Simulation summary

r2SCAN+D3(BJ)-ATM run on Hf3ZrN4 (space group Cmmm) finished: bulk modulus = 281 GPa
LDA run on TiTe2, 2D slab finished: lowest optical phonon at the zone centre (negative if imaginary) = 96.81 cm⁻¹
PBE+D3(BJ) run on monoclinic Ga4GeS8 (space group C2/m) finished: energy of formation = -0.57 eV/atom
r2SCAN run on monoclinic ordered Sn0.5Ge0.5BiSbS4 (space group P2) (remark: doubtful: it includes the strain energy of another functional's geometry) finished: energy of formation = -0.26 eV/atom
PBE run on orthorhombic CsCdF2I (space group Pmmm) (remark: without LO-TO splitting) finished: top optical phonon = 302 cm-1
SevenNet-0 (machine-learned potential) run on hexagonal Zr12MnCoTe4 (space group P-62m), biaxially strained by +3% in the (0001) plane, cell otherwise fixed finished: energy relative to the unstrained cell = 25.11 meV/atom, mean in-plane stress, positive in tension = 5.908 GPa
PBE run on orthorhombic TiCoIrAl (space group Pmmm) finished: density of states within about 0.2 eV of the Fermi level = 0.531 states/eV per atom, mean Fermi velocity = 3.686 10⁵ m/s
MACE-MPA-0 (machine-learned potential) run on tetragonal ordered Sr0.5Ba0.5H2 (space group P4/mmm) finished: lowest optical phonon at the zone centre (negative if imaginary) = 96.77 cm⁻¹
PET-MAD-S 1.6 (machine-learned potential) run on Ru3Cu2NiAl6 (space group Cmmm), -3.6% uniaxial strain along [010], other dimensions held finished: energy relative to the unstrained cell = 18.72 meV/atom, uniaxial stress, positive in tension = -13.56 GPa
HSEsol run on hexagonal Hf3Si3N8 (space group P-6) finished: theoretical smallest direct gap = 3.386 eV
LDA run on tetragonal ordered SrTi0.5Hf0.5O3 (space group P4mm) (remark: doubtful) finished: hole mass (harmonic mean over directions) = 1.226 m_e
PET-OMat-S (machine-learned potential) run on tetragonal La2AuCoSb4 (space group P-4m2), (001) biaxial strain, ε = -1.5% finished: energy relative to the unstrained cell = 2.981 meV/atom, mean in-plane stress, positive in tension = -1.297 GPa
r2SCAN+D3(BJ) run on K2Te (space group Fm-3m), at 2 GPa finished: volume = 39.9 Å³/atom; vs experiment: K2Te (Fm-3m) at ambient pressure: volume 45.15 Å³/atom (diffraction)
HSE06@PBE run on cubic Bi2O3 (space group Fd-3m) finished: theoretical band gap = 3.88 eV; vs experiment: Bi2O3 (phase not stated): band gap 2.8 eV (n-type)
MACE-MPA-0 (machine-learned potential) run on W2MoSi6 (space group C222) (remark: without LO-TO splitting) finished: top optical phonon = 430 cm-1
PBEsol run on tetragonal LiMg14BiO16 (space group P4/mmm), (001) biaxial strain, ε = +2% finished: energy relative to the unstrained cell = 6.569 meV/atom, mean in-plane stress, positive in tension = 5.307 GPa
PBEsol run on ScPb2NbO6 (space group P4/mmm) (remark: without LO-TO splitting) finished: top optical phonon = 744 cm-1
LDA run on trigonal VMoP2 (space group P3m1) finished: density of states within about 0.2 eV of the Fermi level = 0.520 states/eV per atom
r2SCAN run on orthorhombic Y2NBr3 (space group Ibam), P = 4.5 GPa finished: longest distance from Y to its first shell of neighbours = 2.228 Å, change in volume = -6.864 %
PET-OMat-S (machine-learned potential) run on rhombohedral TlScO2 (space group R-3m) finished: lowest optical phonon at the zone centre (negative if imaginary) = 34.06 cm⁻¹
PBEsol run on orthorhombic ordered Mg0.5Zn0.25Hg0.25S0.25Te0.75 (space group Pmm2) finished: volume = 29.3 Å³/atom
HSE06@PBE run on rhombohedral Y2O3 (space group R-3c), (0001) biaxial strain, ε = +0.75% finished: theoretical band gap = 6.01 eV; vs experiment: unstrained Y2O3 (Ia-3): band gap 5.6 eV (approximate)
PBEsol run on orthorhombic Au4CuIn2Sn (space group Pmm2), P = 8 GPa finished: volume = 17.9 Å³/atom
MACE-MPA-0 (machine-learned potential) run on tetragonal Zr2Ga (space group I4/mcm) finished: volume = 20.3 Å³/atom; vs experiment: volume 20.39 Å³/atom (diffraction)
MACE-MPA-0 (machine-learned potential) run on δ′-NbN, +1.6% uniaxial strain parallel to [1-100] finished: energy relative to the unstrained cell = 3.508 meV/atom, uniaxial stress, positive in tension = 6.373 GPa
PBE run on orthorhombic Sn4C3Ge (space group Amm2) finished: density of states within about 0.2 eV of the Fermi level = 0.112 states/eV per atom
PBE+D4 run on trigonal ordered Mg0.25Zn0.75O (space group P3m1), -3% uniaxial deformation along [0001], cell otherwise fixed finished: theoretical band gap = 1.21 eV; vs experiment: Mg0.25Zn0.75O (alloy, P63mc): band gap 3.83 eV (film, optical absorption)
MACE-MPA-0 (machine-learned potential) run on rhombohedral ordered Sn0.1Si0.4Ge0.5 (space group R3m), (0001) biaxial strain, ε = -2% finished: volume = 22.5 Å³/atom
GFN1-xTB (tight binding) run on trigonal GaAl2P3 (space group P3m1), (0001) biaxial strain, ε = -2.4% finished: volume = 21.0 Å³/atom
SevenNet-0 (machine-learned potential) run on rhombohedral ordered Ca0.5Ba0.5S (space group R-3m) finished: energy of formation = -2.10 eV/atom
SevenNet-l3i5+D3(BJ) (machine-learned potential) run on trigonal ordered Hg0.25Zn0.75Te (space group P3m1) finished: energy of formation = -0.30 eV/atom
PBE run on monoclinic ordered Sc0.25In0.5Ga0.25N (space group Cm), constrained to the AlIn2GaN4 lattice finished: theoretical smallest direct gap = 1.173 eV